Simulation summary

Calculations on Li2PtGe2 in Immm with r2SCAN yield a volume of 17.2 A^3/atom.
Calculations on LaTa3O9 in Pnma with r2SCAN yield a volume of 12.2 A^3/atom. When LaTa3O9 (Pnma) is measured, the volume is 12.11 Å³/atom (diffraction).
Calculations on enargite-type Cu3PS4 with r2SCAN+rVV10 yield a volume of 16.9 A^3/atom. When Cu3PS4 (Pmn21) is measured, the volume is 17.52 Å³/atom (diffraction).
With HSE06, we obtain for Na3LiHf2S6 in C2/m a volume of 20.2 A^3/atom.